First-principles data

Crystal & Space group & System & Method & Remark & Calculated minimum direct band gap [eV] & experiment \\
\hline
ottemannite Sn2S3 & Pnma & +3% biaxial strain in the (010) plane & HSEsol & - & 1.444 & - \\
Ba1 Br1 N1 Sr1 & No. 160 & under uniaxial strain of +1.2% in the [0001] direction & LAK & - & 1.902 & - \\
Bi1 O3 Sc1 & No. 161 & -1.5% (0001) biaxial strain & HSE06 & - & 4.330 & - \\
hexagonal La2O3 & P-3m1 & -0.8% biaxial strain in the (0001) plane & HSE06 & - & 5.403 & La2O3 (C-form, Ia-3): optical gap 5.6 eV (film, onset of strong absorption, UV absorption edge) \\
Cd4SSe2Te & Pmm2 & - & PBE0@PBE & - & 2.033 & - \\
Ga1 In2 N4 Y1 & No. 6 & under uniaxial strain of -2% in the [001] direction & GW (G0W0@PBE) & - & 1.343 & - \\
Li2 O7 P2 Pd1 & No. 74 & uniaxial ε_[100] = +2.25%, ε$_{⊥}$ = 0 & GGA-PBE & - & 1.004 & - \\
Ge5 Si4 Sn1 & No. 44 & +1% (001) biaxial strain & LDA & - & 0.313 & - \\
zinc-blende InP & F-43m & - & RPBE & - & 0.766 & band gap 1.35 eV (300 K) \\
Pb2HfTiO6 & P4/mmm & - & WC & - & 2.213 & - \\
Hf1 O8 Zr3 & No. 123 & at 1.5 GPa & HSE06@PBE & - & 5.435 & - \\
Cd2 I1 P1 & No. 160 & - & PBE+D2 & doubtful: the gap is so narrow that the bands may be crossed or inverted & 0.132 & - \\
4H-SnS$_{2}$ & - & - & PBE+D3(BJ) & - & 1.378 & SnS2 (CdI2 type (C6), P-3m1): smallest direct gap 2.88 eV (direct transition, optical absorption) \\
B2 Ga1 N2 P1 & No. 156 & - & WC & - & 0.752 & - \\
O5 Ta1 V1 & No. 107 & - & LDA & doubtful: the gap is so narrow that the bands may be crossed or inverted & 0.071 & - \\
Br7 Ga4 & No. 166 & - & HSE06@PBE & - & 2.911 & - \\
Br4 Cd3 F2 & No. 139 & - & r²SCAN & - & 2.370 & - \\
In1 S1 & - & two-dimensional structure, uniaxial strain ε$_{yy}$ = +1.5%, y in-plane and ⊥ shortest lattice vector & rev-vdW-DF2 & - & 1.695 & - \\
Mg4 Se1 Te3 & No. 215 & - & PBE0 & - & 3.654 & - \\
Ge1 O8 Si3 & No. 123 & - & PBE+U & - & 0.894 & - \\
Ga4 In1 N5 & No. 160 & -3% (0001) biaxial strain & GGA-PBEsol & - & 0.542 & Ga4 In1 N5 (alloy, P63mc): band gap 2.58 eV (film, 51 nm, band-edge photoluminescence peak) \\
Al2 Ga1 In1 O6 & No. 8 & - & GGA-PBE & - & 3.066 & - \\
Bi1 Lu1 O6 Sc2 & No. 123 & - & HSE06 & - & 2.477 & - \\
Ge3 N8 Si3 & No. 146 & -1% (0001) biaxial strain & GGA-PBE & - & 3.060 & - \\
Al1 Ga2 In1 Sb4 & No. 25 & -2.25% (100) biaxial strain & r²SCAN & - & 0.596 & - \\
F4 Sn1 & No. 139 & +0.8% (001) biaxial strain & LDA & - & 3.648 & - \\
Hf1 S2 Se2 Ti1 & - & two-dimensional structure, ε$_{xx}$ = +1.5%, other strain components zero, x ∥ shortest lattice vector & GGA-PBEsol & - & 0.192 & - \\
B1 LaP & - & +1.2% (001) biaxial strain & PBE0 & doubtful: the step to a band edge, which was taken from another method's bands, may not hold here & 1.193 & - \\
N1 Nb1 & No. 109 & -1.5% (001) biaxial strain & GGA-PBE & doubtful: the gap is so narrow that the bands may be crossed or inverted & 0.795 & - \\
Ge1 N2 O1 Si1 & No. 8 & +3% biaxial strain parallel to (001), zero out-of-plane strain & HSE06@PBE & - & 4.923 & - \\
N2 Sn1 Zn1 & No. 14 & - & LDA & - & 0.206 & - \\
CsLuTi2O6 & Amm2 & at 6 GPa & HSE06 & - & 4.283 & - \\